Simulation summary

formula  symmetry  system  method  result  expt.
Ca3PbSe4  I4/mmm, No. 139  -  HSE  theoretical least direct gap 1.69 eV  -
BiInGe2Te6  R3, No. 146  -  HSE  theoretical least direct gap 1.59 eV  -
Lu3BiIn4Te6Se2  R-3m, No. 166  -  r²SCAN  theoretical least direct gap 0.93 eV  -
LaY3O6  Ia-3, No. 206  -  HSE  theoretical least direct gap 5.56 eV; theoretical band gap with spin-orbit coupling 5.46 eV; density 5.32 g/cm³; energy above competing phases 26 meV/atom  -
YAg3Te3  P-31m, No. 162  -  r²SCAN+rVV10  theoretical least direct gap 1.38 eV  -
MgSn2O5  Cmcm  -  HSE  theoretical least direct gap 3.84 eV; density 5.49 g/cm³; energy above competing phases 46 meV/atom  -
InSe2  C2/m  -  HSE  theoretical least direct gap 1.19 eV  -
PbPtO3  R-3, No. 148  -  r²SCAN+rVV10  theoretical least direct gap 1.86 eV  -
Li2Ag3ReO6  C2/m, No. 12  -  HSE  theoretical least direct gap 1.49 eV; theoretical band gap with spin-orbit coupling 1.47 eV; density 6.93 g/cm³; energy above competing phases 79 meV/atom  -
HgP4  R-3m, No. 166  -  HSE06+D3  theoretical least direct gap 0.82 eV; density 5.14 g/cm³; energy above competing phases 73 meV/atom  -
K2CuHgSiAs3  Pm, No. 6  -  HSE  theoretical least direct gap 0.73 eV; theoretical band gap with spin-orbit coupling 0.69 eV  -
chromium(II) fluoride (CrF2)  P21/c, No. 14  -  r²SCAN+U  theoretical least direct gap 2.02 eV  -
Mg2VP3N8  R3, No. 146  -  HSE  theoretical least direct gap 3.11 eV  -
LiLuTi2O6  Pmc21, No. 26  -  HSE  theoretical least direct gap 5.02 eV  -
gamma-GeSe  P63mc  -  HSE  theoretical least direct gap 0.42 eV  GeSe (orthorhombic layered, Pnma): smallest direct gap = 1.21 eV (300 K, photoreflectance)
ScInMoO6  Pbcn, No. 60  -  r²SCANh  theoretical least direct gap 3.33 eV; density 5.55 g/cm³; energy above competing phases 70 meV/atom  -
Ra2ZrTiO6  Fm-3m, No. 225  -  HSE  theoretical least direct gap 3.88 eV; density 8.13 g/cm³; energy above competing phases 16 meV/atom  -
lanthanum titanium oxynitride (LaTiO2N)  Ima2, No. 46  -  HSE  theoretical least direct gap 3.11 eV; theoretical band gap with spin-orbit coupling 2.97 eV  -
BiMoN3  C2/c, No. 15  NM calculation  r²SCAN  theoretical least direct gap 0.77 eV  -
Al3O3N  R-3m, No. 166  -  HSE  theoretical least direct gap 5.86 eV  -
Cs2TeI6  Fm-3m  -  HSE  theoretical least direct gap 2.13 eV  -
Cs2Al2CH2Te3  P2/c, No. 13  -  HSE  theoretical least direct gap 3.11 eV  -
ullmannite-type IrSbS  -  -  HSE  theoretical least direct gap 2.32 eV  -
PdPtS2  Pmmm, No. 47  -  HSE  theoretical least direct gap 1.20 eV  -
W2MoO9  P2, No. 3  -  HSE  theoretical least direct gap 3.69 eV; density 5.89 g/cm³; energy above competing phases 17 meV/atom  -
SrBi2O4  C2/m, No. 12  -  HSE06+D3  theoretical least direct gap 3.83 eV; density 7.86 g/cm³; energy above competing phases -21 meV/atom  density = 7.392 g/cm³ (from XRD lattice parameters)
AgGa2Si2AsP4  C2, No. 5  -  HSE  theoretical least direct gap 1.98 eV; theoretical band gap with spin-orbit coupling 1.71 eV  -
SrLaTiN3  C2/c, No. 15  -  HSE  theoretical least direct gap 2.83 eV  -
V4W5O25  I-4, No. 82  -  r²SCAN+U  theoretical least direct gap 1.66 eV  -
SrCa(O2)2  C2/m, No. 12  -  HSE  theoretical least direct gap 4.52 eV  -
Tl2Zn3Se4  P2/c, No. 13  -  HSE  theoretical least direct gap 2.26 eV  -
Li2BaNb4O8  P21/m, No. 11  -  HSE  theoretical least direct gap 1.66 eV; theoretical band gap with spin-orbit coupling 1.60 eV  -